Calculated properties

DFT (r2SCAN) run on Cs3 Ni1 O3 [P2_1/m, No. 11] finished: net spin moment = 0.00 μB/atom
r²SCAN+rVV10 run on Cs2 I1 O6 Sc1 [Fm-3m, No. 225] finished: energy above the lowest-energy combination of other phases = 213 meV atom⁻¹
hybrid DFT (HSE06) run on Al1 O5 Sm1 Sr2 [Fmmm, No. 69] finished: mass density = 5.82 g cm⁻³, energy above the lowest-energy combination of other phases = 32 meV atom⁻¹
r²SCAN+U run on iron(III) chloride (FeCl3) [R-3c, No. 167] finished: maximum local magnetic moment = 4.01 μ_B, saturation magnetisation μ_0M_s = 0.00 T, ferromagnetic stabilization energy relative to the lowest competing magnetic order = -131 meV per magnetic atom [experiment: FeCl3 (R-3): ordered moment = 4.3 μB (for Fe, 4.2 K, neutron diffraction)]
r²SCAN+U run on Cu1 F14 Ti2 Zn2 [P2_1, No. 4] finished: mass density = 3.88 g cm⁻³
DFT (r2SCAN) run on Ce1 Ni5 P3 [Cmcm, No. 63] finished: enthalpy of formation = -0.85 eV per atom
HSE06 with spin-orbit coupling run on As2 Ge2 Lu2 Se3 [P-3m1, No. 164] finished: ΔEg (smallest vertical gap minus band gap, HSE06 with SOC) = 0.55 eV, spin–orbit lowering of the HSE06 gap Eg = 0.02 eV
DFT (r2SCAN) run on Co2 F7 [P2_1, No. 4] finished: maximum local magnetic moment = 2.85 μ_B, saturation magnetisation μ_0M_s = 0.00 T, ferromagnetic stabilization energy relative to the lowest competing magnetic order = -15 meV per magnetic atom
DFT (r2SCAN) run on sodium tetrahydrogallate (NaGaH4) [P3_121, No. 152] finished: mass density = 2.09 g cm⁻³, cohesive energy Ec = 2.37 eV per atom
r²SCAN, from the elastic constants run on Fe3 V1 [P4/mmm, No. 123] finished: compressional wave speed in the polycrystal = 6.01 km/s, polycrystalline shear wave velocity vs = 3.45 km/s, elastic Debye temperature = 495 K
DFT (r2SCAN) run on barium thiosilicate (Ba2SiS4) [P2_1/m, No. 11] finished: enthalpy of formation = -1.90 eV per atom
DFT (PBEsol) run on LiCuO2 [C2/m] finished: net spin moment = 0.00 μB/atom